Calculated properties

* SrInF5 in P-1: DFT (PBEsol) compression modulus 49 GPa
* In4SeS3 in Cm: PBEsol+D3(BJ) ΔH_f -0.54 eV per atom
* hexagonal AgScGa in #194: PET-OMat-S (machine-learned potential) lowest Γ-point phonon frequency excluding acoustic modes (imaginary reported as negative) -62.85 cm⁻¹
* cubic Ru4Ni3PdP4 in #215: DFT (PBEsol) calculated band gap E_g 0.00 eV
* orthorhombic GaIn2BP4 in #38: MS0 volume per atom 20.5 A^3/atom
* L12 TiAl3 in #221, [110] axis strained uniaxially by +1%: r2SCAN meta-GGA (remark: without LO-TO splitting) highest phonon wavenumber at q = 0 (without LO–TO splitting) 358 cm⁻¹
* trigonal BaMg2SbBi in #156: WC (remark: doubtful) electron band mass 0.09 m₀
* monoclinic Sr5CaAg4Hg2 in #12: PET-OMat-S (machine-learned potential) (remark: without LO-TO splitting) highest phonon wavenumber at q = 0 (without LO–TO splitting) 139 cm⁻¹
* monoclinic Sb4S5 in #4, at 2 GPa: r²SCAN+D3(BJ) unit-cell parameter a 6.696 Å, unit-cell parameter b 11.62 Å, c-axis length 6.634 Å, volumetric mass density 4.586 g/cm^3, average nearest-neighbor distance 2.438 Å, distance from antimony to the closest atom in its first coordination shell 2.425 Å
* AlPOTeSe2 in P1: PBEsol+D3(BJ) (remark: doubtful: it includes the strain energy of another functional's geometry) formation energy referenced to the P1 phases of AlPOSe3 and AlPOTe3 8.070 meV/atom
* orthorhombic HfTiPd2W2 in #44: HSE12s lowest Γ-point phonon frequency excluding acoustic modes (imaginary reported as negative) -32.77 cm⁻¹
* tetragonal NaMnSb in #129: r2SCAN meta-GGA highest spin magnetic moment among all atomic sites 4.402 μB; vs expt.: ordered moment = 4.08 μB (powder, for Mn, 24 K, neutron diffraction)
* tetragonal LiY2AuO2Te2 in #115: r2SCAN meta-GGA ΔH_f -2.21 eV per atom
* Pt2Al3 in I4/mmm: DFT (PBEsol) (remark: without LO-TO splitting) highest phonon wavenumber at q = 0 (without LO–TO splitting) 421 cm⁻¹
* rhombohedral TiSi6C7 in #160: TASK direction-averaged hole mass m_h (harmonic mean) 0.778 m₀
* rutile VO2 in #136, at 2.5 GPa: BLYP magnetization M 0.33 μB per atom
* tetragonal Sc3Ag2Zn in #123: r2SCAN meta-GGA compression modulus 86 GPa
* tetragonal In2NAs in #115: r2SCAN meta-GGA N(E) within ~0.2 eV of E_F 0.136 states/eV per atom
* AlNb5 in Cmmm, at 7.5 GPa: MACE-MPA-0 (machine-learned potential) (remark: without LO-TO splitting) highest phonon wavenumber at q = 0 (without LO–TO splitting) 310 cm⁻¹
* MgZn7O8 in P3m1, -3% biaxial strain in the (0001) plane: DFT (PBEsol) volume per atom 11.4 A^3/atom
* cubic Ca4H5F3 in #215: DFT (PBEsol) calculated band gap E_g 3.25 eV
* tetragonal Ta3Tl in #123, at 4.5 GPa: r2SCAN meta-GGA N(E) within ~0.2 eV of E_F 0.490 states/eV per atom, ⟨v_F⟩ 4.159 10⁵ m/s
* orthorhombic Mn2B2Si in #65, -0.8% (001) biaxial strain: HSE06 hybrid DFT volume per atom 8.1 A^3/atom
* rhombohedral Ba2AgCu in #160: PBEsol+D3(BJ) N(E) within ~0.2 eV of E_F 0.685 states/eV per atom, ⟨v_F⟩ 3.635 10⁵ m/s
* rhombohedral MgCd2ZnS4 in #160: GAM elastic modulus C13 30.50 GPa, elastic modulus C33 92.23 GPa, elastic modulus C44 18.09 GPa, Poisson's ratio (Hill) 0.318, isotropic aggregate V_P 4.564 km s⁻¹, S-wave velocity of the polycrystalline material 2.357 km s⁻¹
* trigonal CaMg2Sb2 in #164: PET-OMAD-S (machine-learned potential) polycrystalline shear modulus in the Voigt-Reuss-Hill approximation 26.56 GPa, polycrystalline Young's modulus (Hill) 65.18 GPa, elastic modulus C11 78.44 GPa, elastic modulus C12 27.06 GPa, elastic modulus C13 21.19 GPa, elastic modulus C33 65.09 GPa
* trigonal In4Ga2P3As3 in #156, at 4 GPa: HSE06 hybrid DFT ΔV/V_0 -5.166 %
* hexagonal Ru3Al5 in #187: PET-OMat-S (machine-learned potential) volume per atom 14.8 A^3/atom
* orthorhombic TaRu5 in #65: PBEsol+DMFT largest screened d-shell local moment in the paramagnetic phase 0.142 μB, largest instantaneous d-shell magnetic moment 1.579 μB, quasiparticle mass enhancement 1.197
* hexagonal Au5Cu in #189: PET-MAD-S 1.6 (machine-learned potential) ΔH_f 0.02 eV per atom
* orthorhombic GaAl2As3 in #31: DFT (PBEsol) volume per atom 22.8 A^3/atom
* tetragonal Hf4CoAg in #123: optPBE-vdW N(E) within ~0.4 eV of E_F 0.699 states/eV per atom, spin polarisation in the vicinity of the Fermi level -6.52 %, highest spin magnetic moment among all atomic sites 0.589 μB